First-principles data

At the PET-MAD-S 1.6 (machine-learned potential) level, ordered Si0.5Ge0.5 in Iba2 shows a V/N of 19.6 A^3/atom.

At the PET-OMAD-S+D3(BJ) (machine-learned potential) level, Al2O3 in R-3 shows a V/N of 8.9 A^3/atom. In the lab, Al2O3 (R-3c) shows a volume of 8.53 Å³/atom (diffraction).

According to optB88-vdW, ordered Nb2Te0.5Se0.5 in Imma has a V/N of 21.6 A^3/atom.

According to HSE12s, PtCu2Al in F-43m has a V/N of 13.3 A^3/atom.

According to PET-OMAD-S (machine-learned potential), Hg2Cd2SeTe3 in Fmm2 has a V/N of 32.9 A^3/atom.

According to HSE06, Na2Cu2TiTe4 in C2/m has a V/N of 24.8 A^3/atom.

At the LDA level, Ir4NiAu in P4/mmm shows a V/N of 13.8 A^3/atom.

According to optPBE-vdW, ZrTa2Ru in P4mm has a V/N of 18.1 A^3/atom.